| compound | space group | case | functional | calculated band gap [eV] | experimental value |
|---|---|---|---|---|---|
| Na20Ag4PbGe7Se28 | #1 | - | HSEsol | 1.72 | - |
| LiTiSiO4 | Cmcm | - | HSE06 | 3.01 | - |
| Tl2CuVSe4 | #13 | - | DD-r2SCANH with spin-orbit coupling | 1.28 | - |
| In2AlAs3 | #20 | - | DD-RSH-CAM with spin-orbit coupling | 1.24 | - |
| SnSi9 | #82 | - | r2SCAN | 0.77 | - |
| RbGaH3 | P-62m | - | DD-r2SCANH with spin-orbit coupling | 5.25 | - |
| TiP | #166 | no spin | r2SCAN | 0.00 | - |
| gamma-Ca2SiO4 | #62 | - | HSE06 | 5.93 | - |
| famatinite-type InGa3N4 | - | - | DD-r2SCANH with spin-orbit coupling | 2.51 | InGa3N4 (alloy, P63mc): band gap = 2.55 eV (film, 105 nm, 295 K, optical transmission) |
| TlVMoO6 | #2 | - | PBEsol | 2.16 | - |
| Gd8Ta7WO32 | C2 | - | r2SCAN | 0.86 | - |
| AcZrO2N | #7 | - | DD-RSH-CAM with spin-orbit coupling | 4.00 | - |
| SnGeSe2 | #26 | - | r2SCAN+rVV10 | 0.94 | - |
| wurtz-stannite Li2CdGeO4 | - | start: r²SCAN | GW (G₀W₀@r2SCAN) | 5.00 | - |
| Th3MnSi5 | P-62m | - | r2SCAN | 0.00 | - |
| Bi3InTe6 | #160 | - | HSE06 | 0.49 | - |